First-principles data

La1 O4 Ta1 [P$\bar{4}$m2] | GW (G0W0 from PBE) | calculated smallest direct gap: 3.855 eV
w-BN [P6$_{3}$mc], +1.5% (0001) biaxial strain | GW (G0W0 from PBE) | calculated smallest direct gap: 9.921 eV [measured: BN (hexagonal (layered), P63/mmc): smallest direct gap 6.42 eV (film, 300 K, photocurrent excitation spectroscopy)]
GaB2N2P [P3m1], at 12 GPa | DFT-PBEsol | calculated smallest direct gap: 0.821 eV
O6 Pb1 Sn1 Sr1 Zr1 [P4/mmm] | DFT-PBE | calculated smallest direct gap: 1.737 eV
paraelectric LiNbO$_{3}$ | DFT-r2SCAN | calculated smallest direct gap: 3.081 eV [measured: LiNbO3 (R3c): smallest direct gap 4.12 eV (optical absorption)]
Cd6 S2 Se1 Te3 [Cm] | HSE06@PBE | calculated smallest direct gap: 1.354 eV
Cd2SeTe [R3m] | HSE06@PBE | calculated smallest direct gap: 0.838 eV
ordered MoSSe$_{0.5}$Te$_{0.5}$ [P3m1], [0001] axis strained uniaxially by -1% | PBE+D2 (remark: doubtful: the gap is so narrow that the bands may be crossed or inverted) | calculated smallest direct gap: 0.300 eV
zinc-blende InP [F-43m], +0.8% uniaxial strain along [001] | DFT-PBE | calculated smallest direct gap: 0.621 eV [measured: unstrained InP (F-43m): band gap 1.35 eV (300 K)]
ordered Cd$_{0.8}$Hg$_{0.2}$Se [I$\bar{4}$m2] | rSCAN | calculated smallest direct gap: 0.595 eV
ordered Cd$_{0.5}$Zn$_{0.5}$O [P3m1], +4.5% (0001) biaxial strain | DFT-r2SCAN | calculated smallest direct gap: 0.357 eV
O2 Pb1 Sn1 [P4mm], [001] axis strained uniaxially by +2% | HSE06@PBE | calculated smallest direct gap: 2.482 eV
ordered W$_{0.75}$Mo$_{0.25}$S$_{2}$ [Imm2], -1% (010) biaxial strain | GFN1-xTB (tight binding) | calculated smallest direct gap: 1.739 eV [measured: W0.75Mo0.25S2 (alloy, P63/mmc): band gap 2.27 eV (1 layer, 300 K, scanning tunnelling spectroscopy)]
GeSiO4 [Cmmm] | GW (G0W0 from PBE) | calculated smallest direct gap: 4.927 eV
zinc-blende AlP [F-43m], +1.6% biaxial strain in the (001) plane, other dimensions held | DFT-HSE06 | calculated smallest direct gap: 3.657 eV [measured: unstrained AlP (F-43m): smallest direct gap 3.62 eV (experimental value from Madelung's handbook)]
MgCdCl4, sheet, -0.75% biaxial strain in its plane | HSE06@PBE | calculated smallest direct gap: 5.793 eV